DFT results

compound  symmetry  system  functional  mean atomic volume [Å^3/atom]  experiment
TiO₂  P4₂/nmc  -  MACE-MPA-0 (machine-learned potential)  10  TiO2 (P42/mnm): volume 10.41 Å³/atom (diffraction)
ordered Sn₀.₁₂₅Ge₀.₈₇₅  Pmm2  -  PBEsol+D3(BJ)  24  -
BaSrIrO₄  I4mm  -  r²SCAN  15  -
ordered Ga₀.₅Al₀.₅P  P3m1  -  PET-MAD-S 1.6 (machine-learned potential)  20  -
rock-salt LuS  Fm-3m  -  r2SCAN+D4  19  volume 19.12 Å³/atom (diffraction)
fcc Ti  -  uniaxial strain ∥ [110]: -0.8%  PET-OMat-S (machine-learned potential)  17  unstrained Ti (P63/mmc): volume 17.66 Å³/atom (diffraction)
In2Ga4As5Sb  P3m1  +2% uniaxial strain along [11-20]  PBEsol  26  -
ordered Mg₀.₇₅Zn₀.₂₅O  Cmmm  -  PBEsol  10  -
NiAuSi₂  Pmn2₁  -  PET-OMat-S (machine-learned potential)  15  -
Zn3SeTe2  I-4m2  -  PBE  28  -
BaPbO₃  Imma  under biaxial strain of +2.4% in the (001) plane  PBEsol  17  unstrained BaPbO3 (Imma): volume 15.44 Å³/atom (diffraction)
4H-ZnS  -  -  PBE  20  volume 19.81 Å³/atom (4-layer polytype, diffraction)
MgZn2O3  P63mc  -  rigid-ion Morse (force field)  12  -
Mo₂Pt₂Cu  I4mm  -  SevenNet-0 (machine-learned potential)  15  -
BiAlO₃  R3m  -  PBEsol  11  -
SrSnZr₂O₆  P4/mmm  external pressure of 4 GPa  PBEsol  14  -
PbSi₅Ge₆  Cm  -  SevenNet-l3i5 (machine-learned potential)  23  -
Cs₃SbAsCl₉  P3m1  -  PBE+D3(BJ)  32  -
Ta₂O₅  Pmmn  under biaxial strain of +2.25% in the (010) plane  PBE  15  unstrained Ta2O5 (Pmmm): volume 12.73 Å³/atom (diffraction)
Fe2Pt3Ni3  Pmm2  +1.6% biaxial strain in the (001) plane  EAM (force field)  12  -
HfWO₄  Pc  under biaxial strain of +1% in the (001) plane  PBE  11  -
AgCuN  P-6m2  -  PBEsol  13  -
Co₂ZrSi₆  P-3m1  -  PET-OMAD-S (machine-learned potential)  14  -
NbTi₃O₈  C2/m  under biaxial strain of -3% in the (001) plane  PBEsol  10  -
ordered Ta₀.₅Nb₀.₅N  P-6m2  under biaxial strain of +1.2% in the (10-10) plane  PET-OMat-S (machine-learned potential)  11  -
Fe2CoNi  Pmmm  +0.5% uniaxial strain along [010]  EAM (force field)  11  -
double perovskite Cs₂NaYCl₆  -  external pressure of 1.5 GPa  LDA  27  Cs2NaYCl6 (Fm-3m) at ambient pressure: volume 30.97 Å³/atom (diffraction)
FeCoF₄  Cmmm  -  PBE  12  -
SnGe2SiO8  Imm2  at 4 GPa  r²SCAN  9  -
SnSi4C5  I-4m2  +3% biaxial strain in the (100) plane  PET-OMAD-S (machine-learned potential)  12  -
CaZrPd2Pb  Cmmm  -  PBEsol  21  -
PbSi₇C₈  P3m1  -  GFN1-xTB (tight binding)  12  -